DFT results

PBEsol predicts that C4HfMoTa2 (R3m) (+1.5% strain applied along the [1-100] axis) has a density of states within about 0.2 eV of the Fermi energy of 0.322 states/eV per atom, an energy difference ΔE with respect to the unstrained lattice of 3.658 meV/atom and an axial stress under uniaxial loading (tensile positive) of 7.180 GPa.
PBE predicts that AuSe (P63mc) has a density of states within about 0.2 eV of the Fermi energy of 0.717 states/eV per atom.
PBEsol predicts that C4HfY (Pmmm) ((001) in-plane biaxial strain of +0.5%) has a density of states within about 0.2 eV of the Fermi energy of 0.207 states/eV per atom, an energy difference ΔE with respect to the unstrained lattice of 0.939 meV/atom and a mean in-plane normal stress in the tension-positive convention of 3.113 GPa.
PBE predicts that BFe (Pnma) has a density of states within about 0.2 eV of the Fermi energy of 0.772 states/eV per atom, a spin polarization around the Fermi energy of -76.04 % and a largest local magnetic moment (spin contribution) of 1.185 μB. When it is measured, the ordered moment is 1.1 μB (for Fe, 4 K, magnetisation).
LDA+SOC predicts that WMo2 (P-3m1) has a density of states within about 0.2 eV of the Fermi energy of 0.578 states/eV per atom and an average v_F of 7.262 10⁵ m/s.
optB86b-vdW gives ordered CoNiGe0.5Si1.5 (Pm) ((001) in-plane biaxial strain of -1.5%) a density of states within about 0.2 eV of the Fermi energy of 0.360 states/eV per atom, an energy difference ΔE with respect to the unstrained lattice of 5.450 meV/atom and a mean in-plane normal stress in the tension-positive convention of -4.747 GPa.
LAK predicts that Al5Ni2 (R-3m) (biaxially strained by +1.6% in the (0001) plane, cell otherwise fixed) has a density of states within about 0.2 eV of the Fermi energy of 0.338 states/eV per atom.
WC gives CuS2Zn (P3m1) a density of states within about 0.2 eV of the Fermi energy of 0.458 states/eV per atom and an average v_F of 4.024 10⁵ m/s.
rev-vdW-DF2 gives ordered GaP0.5Sb0.5 (R-3m) (lattice parameters set to In2PSb values) a density of states within about 0.2 eV of the Fermi energy of 0.553 states/eV per atom and an average v_F of 7.645 10⁵ m/s.
PBE predicts that GeIrNiSi (Pm) has a density of states within about 0.2 eV of the Fermi energy of 0.381 states/eV per atom.
BLYP gives O4RuV (Cmmm) ((001) in-plane biaxial strain of -1.5%) a density of states within about 0.2 eV of the Fermi energy of 0.622 states/eV per atom.
r2SCAN+D4 predicts that C8Rb (P6/mmm) ((0001) in-plane biaxial strain of +2%) has a density of states within about 0.2 eV of the Fermi energy of 0.220 states/eV per atom.
PBEsol gives BiNiO3 (R3c) ((0001) in-plane biaxial strain of +1.6%) a density of states within about 0.2 eV of the Fermi energy of 0.499 states/eV per atom, an energy difference ΔE with respect to the unstrained lattice of 4.913 meV/atom and a mean in-plane normal stress in the tension-positive convention of 4.585 GPa.
LDA predicts that AlGeNd (I41md) ((001) in-plane biaxial strain of -1.2%) has a density of states within about 0.2 eV of the Fermi energy of 3.975 states/eV per atom, a spin polarization around the Fermi energy of 91.17 %, a largest local magnetic moment (spin contribution) of 3.070 μB, an energy difference ΔE with respect to the unstrained lattice of 2.256 meV/atom and a mean in-plane normal stress in the tension-positive convention of -1.687 GPa. In the lab, unstrained AlGeNd (tetragonal LaPtSi type, I41md) shows an ordered moment of 3.03 μB (for Nd, 1.5 K, single crystal neutron diffraction).
PBE predicts that ordered Ta0.5Nb0.5Al3 (Cmmm) ((010) in-plane biaxial strain of -0.75%) has a density of states within about 0.2 eV of the Fermi energy of 0.135 states/eV per atom.
LAK gives CuNb (Pm-3m) (remark: doubtful) a density of states within about 0.2 eV of the Fermi energy of 0.532 states/eV per atom.
PBEsol gives Ge2Sn (P3m1) a density of states within about 0.2 eV of the Fermi energy of 0.068 states/eV per atom.
vdW-DF-C09 gives Ag2InLa (Fm-3m) ((110) in-plane biaxial strain of -1.5%) a density of states within about 0.2 eV of the Fermi energy of 0.393 states/eV per atom, an average v_F of 5.955 10⁵ m/s, an energy difference ΔE with respect to the unstrained lattice of 4.345 meV/atom and a mean in-plane normal stress in the tension-positive convention of -2.077 GPa.
rSCAN predicts that CoFePt (C2/m) has a density of states within about 0.2 eV of the Fermi energy of 0.771 states/eV per atom, a spin polarization around the Fermi energy of -65.26 % and a largest local magnetic moment (spin contribution) of 3.028 μB.
r²SCAN gives C54 Si2Ti (Fddd) (under 6 GPa) a density of states within about 0.2 eV of the Fermi energy of 0.331 states/eV per atom and a m.p. of 1990 K. In the lab, Si2Ti (Fddd) at ambient pressure shows a melting point of 1753 K.
PBE+rVV10L gives a 2D sheet of Ga2MnS4 (+1.5% equibiaxial in-plane strain) a density of states within about 0.2 eV of the Fermi energy of 0.272 states/eV per atom, a spin polarization around the Fermi energy of 19.04 % and a largest local magnetic moment (spin contribution) of 3.987 μB.
PBEsol predicts that ordered Ta1.5Nb1.5Pb (R32) (biaxially strained by +2.4% in the (0001) plane, cell otherwise fixed) has a density of states within about 0.2 eV of the Fermi energy of 1.066 states/eV per atom.
TPSS predicts that ordered Zr0.8Ti0.2N (R-3m) has a density of states within about 0.2 eV of the Fermi energy of 0.343 states/eV per atom.
WC gives CuIn5Ni4 (P4/m) a density of states within about 0.2 eV of the Fermi energy of 0.372 states/eV per atom.